Formula; Symmetry; System; expt.; Functional; Result
Si5C7; Cm; -0.5% biaxial strain in the (010) plane; -; r²SCAN; "largest Si–ligand distance in the first coordination shell 2.771 Å; lattice strain Δd/d0 of the (010) planes 0.054 %"
CoGd3Ge2; Pnma; -; a = 11.585, b = 4.191, c = 11.209 Å (polycrystal, powder X-ray diffraction, on the paper's own axes); PBE+U; "lattice parameter a 11.70 Å; length of lattice vector b 4.171 Å; length of lattice vector c 11.42 Å"
Al2YLaO6; P4/mmm; +2.25% shear strain between [110] and [001]; -; vdW-DF-cx; harmonic mean of the directional hole effective masses 0.843 m0
Al2GaP3; P3m1; -; -; DFT-LDA; V/N 20 Å³ per atom
14H-SiC; -; +0.8% biaxial strain in the (0001) plane; unstrained SiC (6H, P63mc): band gap 3.03 eV (0 K, indirect); PBE0@PBE; calculated band gap 3.3 eV
Cd2Zn2SeTe3; R3m; -3.6% biaxial strain in the (0001) plane; -; MACE-MPA-0 (machine-learned potential); "elastic strain energy 21.63 meV/atom; average in-plane stress (σxx + σyy)/2 (tensile > 0) -3.186 GPa"
Ba2LiNaAs2; P-62m; -; -; GGA-PBE; "lattice parameter a 8.037 Å; length of lattice vector c 9.483 Å; mass per unit volume 4.268 g cm⁻³; average nearest-neighbour interatomic distance 3.116 Å; distance from sodium to the closest atom in its first coordination shell 3.108 Å; largest Na–ligand distance in the first coordination shell 3.790 Å"
NbN; P6_3mc; -; NbN (Fm-3m): volume 10.47 Å³/atom (diffraction); PET-OMAD-S (machine-learned potential); V/N 13 Å³ per atom